DFT results

| Formula | Space group | Case | measured | Method | Result |
|---|---|---|---|---|---|
| elemental selenium | No. 152 | - | volume 27.26 Å³/atom (diffraction) | PET-OMat-S+D3(BJ) (machine-learned potential) | V/N 25 Å³ per atom |
| Hg₂Mn₃O₈ | No. 12 | - | - | GGA-PBEsol | me* 1.35 mₑ |
| Cd3Se3O10 | P21 | -4.5% biaxial strain in the (010) plane | - | PET-MAD-S 1.6 (machine-learned potential) | strain energy per atom 18.31 meV per atom; average in-plane stress (σxx + σyy)/2 (tensile > 0) -4.902 GPa |
| Na3AsP2H18 | P-3m1 | - | - | GGA-PBE | V/N 9 Å³ per atom |
| InGa₃O₆ | No. 146 | - | - | LDA | me* 0.22 mₑ |
| CuCrO2 | C2/m | +0.8% uniaxial strain along [001] | CuCrO2 (R-3m): ordered moment 2.8 μB (for Cr, give or take 0.2, the largest moment of an elliptical helix, at 5 K, by neutron diffraction, on a single crystal) | GGA-PBEsol | largest local spin magnetic moment μ_spin 2.655 μ_B; strain energy per atom 0.346 meV per atom; σ (uniaxial, tension positive) 1.733 GPa |
| CdIn₂Se₂Te₂ | No. 5 | -3% uniaxial strain along [100] | - | GGA-PBE | mh* (harmonic average over directions) 0.162 mₑ; strain energy per atom 4.776 meV per atom; σ (uniaxial, tension positive) -1.479 GPa |
| GaS | - | sheet, +1.5% biaxial strain in its plane | - | LAK | valence band maximum below the vacuum level 6.5 eV |